DFT results

PET-OMAD-S (machine-learned potential) run on monoclinic Ge2SSnTe3 (Cm, no. 8) finished: atomic volume = 27.6 Å³ per atom
vdW-DF-C09 run on tetradymite (Bi2Te2S) (R-3m) finished: atomic volume = 30.7 Å³ per atom [expt.: volume = 32.29 Å³/atom (diffraction)]
rSCAN run on orthorhombic AlAsGaSb (Pmm2, no. 25), -1.6% biaxial strain in the (001) plane finished: atomic volume = 25.5 Å³ per atom
GFN1-xTB (tight binding) run on InGa2P3 (I-4m2) finished: atomic volume = 23.4 Å³ per atom
DFT-PBEsol run on LaYLuAlO6 (R3) finished: atomic volume = 12.3 Å³ per atom
DFT-HSE06 run on Ga3AlAs3N (R3m) finished: atomic volume = 19.8 Å³ per atom
DFT-HSE06 run on orthorhombic CCrN2Nb2 (Immm, no. 71), -1.5% biaxial strain in the (010) plane finished: atomic volume = 10.0 Å³ per atom
DFT-r2SCAN run on rhombohedral Ga2P2Sr (R-3m, no. 166) finished: atomic volume = 22.4 Å³ per atom
HSE06+D3(BJ) run on AuPSe2 (P1) finished: atomic volume = 22.2 Å³ per atom
rMS-RPBEl run on cubic Cl6Cs2Po (Fm-3m, no. 225) finished: atomic volume = 42.2 Å³ per atom
HSE03 run on monoclinic Ge2HfO8Sn (Cm, no. 8) finished: atomic volume = 12.0 Å³ per atom
PET-OMAD-S (machine-learned potential) run on tetragonal HfMo5Nb2 (I4/mmm, no. 139) finished: atomic volume = 16.3 Å³ per atom
r²SCAN+D3(BJ) run on YSbS4 (P2/m) finished: atomic volume = 24.4 Å³ per atom
optB88-vdW run on hexagonal LuN2Ta (P6_3/mmc, no. 194) finished: atomic volume = 11.8 Å³ per atom
DFT (LDA) run on monoclinic Cd3MgSSeTe2 (Pm, no. 6) finished: atomic volume = 29.0 Å³ per atom
DFT-r2SCAN run on trigonal CGe9Si2 (P3m1, no. 156) finished: atomic volume = 20.5 Å³ per atom
DFT-PBEsol run on rhombohedral SnTe finished: atomic volume = 31.0 Å³ per atom [expt.: SnTe (Fm-3m): volume = 31.11 Å³/atom (diffraction)]
vdW-DF3-opt2 run on rhombohedral graphite (C), -3.6% biaxial strain in the (0001) plane finished: atomic volume = 8.0 Å³ per atom [expt.: unstrained C (R-3m): volume = 8.74 Å³/atom (diffraction)]
MACE-MPA-0 (machine-learned potential) run on cubic AuBaPSr (F-43m, no. 216) finished: atomic volume = 29.3 Å³ per atom
PET-OMat-S (machine-learned potential) run on monoclinic Ba3Mg2S6Sr (Cm, no. 8) finished: atomic volume = 28.0 Å³ per atom
DFT-PBEsol run on triclinic AgAl7 (P-1, no. 2) finished: atomic volume = 16.3 Å³ per atom
DFT-PBEsol run on cubic Cr2Ir (Fd-3m, no. 227) finished: atomic volume = 12.0 Å³ per atom
PET-OMAD-S (machine-learned potential) run on HfTiZnGa (I-4m2) finished: atomic volume = 16.3 Å³ per atom
MACE-MPA-0 (machine-learned potential) run on monoclinic Pb2S4SnZn (Pm, no. 6) (remark: doubtful: it relaxed to a cell whose proportions differ from the given one's by over 8%) finished: atomic volume = 29.4 Å³ per atom
SevenNet-0 (machine-learned potential) run on tetragonal AlGa3P4 (P-4m2, no. 115), -0.75% biaxial strain in the (001) plane finished: atomic volume = 20.7 Å³ per atom
PBE0 run on tetragonal AgAl2CuTe4 (I-42m, no. 121) finished: atomic volume = 29.1 Å³ per atom
HSEsol run on tetragonal Se4TeZn5 (I-4m2, no. 119), -2% biaxial strain in the (100) plane finished: atomic volume = 22.8 Å³ per atom
DFT-PBEsol run on trigonal AlAs2Ga5P4 (P3m1, no. 156), -2% uniaxial strain along [11-20] finished: atomic volume = 21.0 Å³ per atom
PET-MAD-S 1.6 (machine-learned potential) run on trigonal MgSSe7Zn7 (P3m1, no. 156) finished: atomic volume = 22.8 Å³ per atom
N12 run on half-Heusler RuTeZr, +1.6% uniaxial strain along [111] finished: atomic volume = 20.2 Å³ per atom
DFT (LDA) run on orthorhombic B5N3Sb2 (Imm2, no. 44) finished: atomic volume = 10.4 Å³ per atom
DFT-PBEsol run on In3Ga3Sb5As (P3m1) finished: atomic volume = 30.5 Å³ per atom